{"compound": "zinc-blende GaAs", "space_group": "F-43m", "expt.": "volume = 22.59 Å³/atom (diffraction)", "method": "PET-MAD-S 1.6 (machine-learned potential)", "V/N [Å3/atom]": 22.8}
{"compound": "Zn₂Ti₃O₈(0001) surface", "space_group": "R3̄m, no. 166", "system": "film thickness 14.1 Å", "method": "RPBE", "ionization potential [eV]": 6.32}
{"compound": "Al2NP", "space_group": "R-3m", "method": "revPBE", "theoretical energy band gap [eV]": 0.00}
{"compound": "L-SbOF", "space_group": "Pnma", "expt.": "a = 8.873, b = 4.099, c = 5.483 Å (diffraction, on the paper's own axes)", "method": "r2SCAN+D3(BJ)", "a [angstrom]": 8.827, "b-axis lattice constant [angstrom]": 4.065, "c-axis lattice parameter [angstrom]": 5.366}
{"compound": "spinel MgIn₂O₄", "space_group": "Fd3̄m, no. 227", "method": "SevenNet-0 (machine-learned potential)", "V/N [Å3/atom]": 13.3}
{"compound": "Pt₃Se₄Te₂", "space_group": "P3m1, no. 156", "system": "2D sheet, 1L nanosheet", "method": "vdW-DF-cx", "formation energy [eV per atom]": -0.23}
{"compound": "M'-YTaO₄", "space_group": "P2/c, no. 13", "system": "neutral tantalum self-interstitial, supercell size: 24 atoms", "expt.": "YTaO4 (P2/c): optical gap = 5.1 eV (at an unstated temperature, from absorption and luminescence, on a powder)", "method": "GGA-PBEsol", "theoretical maximum gap around the Fermi energy [eV]": 2.454, "theoretical HOMO-LUMO gap [eV]": 0.000}
{"compound": "HfNbCN(112̄0) surface", "space_group": "R3m, no. 160", "system": "film thickness 4.7 Å", "method": "rev-vdW-DF2", "WF [eV]": 4.04}